{"formula": "Mg2ZnO3", "sg": "P-3m1", "xc": "r²SCAN", "largest eigenvalue of κ_lat (r2SCAN, phonon BTE, T = 300 K) [W/(m·K)]": 14.30, "r2SCAN isotope effect P = (κ_pure − κ_nat)/κ_nat on the lattice thermal conductivity at room temperature [%]": 3.72}
{"formula": "antiperovskite Mg₃AsN", "xc": "r2SCAN+rVV10", "ΔEf [eV atom⁻¹]": -0.9}
{"formula": "ZnBeTe₂", "sg": "P-4m2", "xc": "HSE", "volume per atom [Å³ per atom]": 26}
{"formula": "Y₃NiAl₃Ge₂", "sg": "P-62m", "xc": "linear response in r2SCAN", "λe-ph": 0.40}
{"formula": "Hf₅Bi₄", "sg": "I4/m", "xc": "r²SCAN", "net spin moment [Bohr magnetons per atom]": 0.2}
{"formula": "Sr6ScAl(BO3)6", "sg": "R-3", "case": "element: Sr", "xc": "r2SCAN, harmonic", "one-dimensional root-mean-square displacement of strontium at 298 K from r2SCAN [angstrom]": 0.08}
{"formula": "HfNi₄P₂", "sg": "P4₂/mnm", "xc": "r²SCAN", "volume per atom [Å³ per atom]": 12}
{"formula": "BaZnO₂ (barium zinc oxide)", "sg": "P3₁21", "xc": "r2SCAN+rVV10", "volume per atom [Å³ per atom]": 17, "observed": "volume 16.84 Å³/atom (diffraction)"}
{"formula": "Sr₅Al₆", "sg": "P-6m2", "xc": "r²SCAN", "theoretical density [g/cm3]": 3.13, "decomposition energy (negative if stable) [meV atom⁻¹]": 20, "cohesive energy Ec [eV atom⁻¹]": 3.03, "density of states at the Fermi energy [per eV per atom]": 0.58}
{"formula": "CaSn₂O₅", "sg": "Pbam", "xc": "r²SCAN", "bulk modulus B [GPa]": 113}
{"formula": "wolframite nickel tungsten oxide", "case": "temperature: 300, mass of: W, mass: 58.7", "xc": "Boltzmann equation in r2SCAN, with W's mass set to 58.7", "remark": "without scattering by spins", "κL along b at room temperature (r2SCAN, phonon BTE, modified mass for one element) [W/(m·K)]": 8.62, "lattice thermal conductivity along the c axis at room temperature (BTE, r2SCAN, one element's mass modified) [W/(m·K)]": 14.24}
{"formula": "RbNbO₃ (rubidium niobate)", "sg": "P4mm", "case": "(210) facet", "xc": "r²SCAN", "surface energy per unit area [J m-2]": 0.7}
{"formula": "GdAuTe2", "sg": "C2/m", "case": "(111) surface", "xc": "r²SCAN", "surface energy per unit area [J m-2]": 0.2}
{"formula": "RbMoSbO6", "sg": "Ima2", "xc": "r²SCAN", "volume per atom [Å³ per atom]": 15}
{"formula": "alpha-germanium(II) telluride", "xc": "r2SCAN+rVV10, at 300 K with vibrations", "phonon-corrected volume V at room temperature from the r2SCAN meta-GGA [Å³ per atom]": 27.51, "observed": "GeTe (Fm-3m): volume 26.81 Å³/atom (diffraction)"}
{"formula": "Co₃(C₂O₄)(SeO₃)₂", "sg": "C2/m", "xc": "Boltzmann equation in the hybrid HSE06", "remark": "without scattering by spins", "ratio of κL along the most conductive direction to that along the least conductive at room temperature (Boltzmann transport, HSE06)": 2.32, "κL along the lowest-κ direction at room temperature (HSE06, BTE) [W/(m·K)]": 1.81, "HSE06 lattice thermal conductivity κ_lat at room temperature, averaged over x, y and z [W/(m·K)]": 2.99}
{"formula": "rhombohedral BiFeO3", "sg": "R3c", "xc": "r²SCAN", "remark": "without LO-TO splitting", "highest optical phonon frequency at Γ [1/cm]": 630, "observed": "highest zone-centre phonon 525 cm⁻¹ (rhombohedral R3c, bulk sample, E mode, Raman spectroscopy)"}
{"formula": "MgCd₇Te₈", "sg": "F-43m", "xc": "HSEsol", "computed E_gap with SO coupling [eV]": 1.37, "theoretical density [g/cm3]": 5.59, "decomposition energy (negative if stable) [meV atom⁻¹]": 1}
{"formula": "CaMnTe2", "sg": "R-3m", "xc": "HSE", "computed minimum vertical gap between the valence and conduction bands [eV]": 2.40}
{"formula": "K₂LiGaAs₂", "sg": "Cmce", "xc": "r²SCAN", "shear modulus μ [GPa]": 20, "Young modulus [GPa]": 48}
{"formula": "Dy₂Fe₁₄Al₃", "sg": "R3m", "xc": "r²SCAN", "remark": "4f moments left out", "largest site-resolved magnetic moment [Bohr magnetons]": 2.94, "saturation magnetization [T]": 1.49, "abs((N_↑ − N_↓)/(N_↑ + N_↓)) at EF [%]": 42, "energy of the lowest non-ferromagnetic order relative to the ferromagnetic state [meV per magnetic atom]": 74}
{"formula": "Al₂TeS₂", "sg": "I4₁md", "xc": "HSE", "volume per atom [Å³ per atom]": 26}
{"formula": "HfTiSb", "sg": "Pnma", "xc": "r²SCAN", "ΔEf [eV atom⁻¹]": -0.6}
{"formula": "Cd₃ZnO₄", "sg": "Pmn2₁", "xc": "HSE", "computed minimum vertical gap between the valence and conduction bands [eV]": 1.30, "computed E_gap with SO coupling [eV]": 1.29, "observed": "Cd3ZnO4 (alloy, Fm-3m): optical gap 2.8 eV"}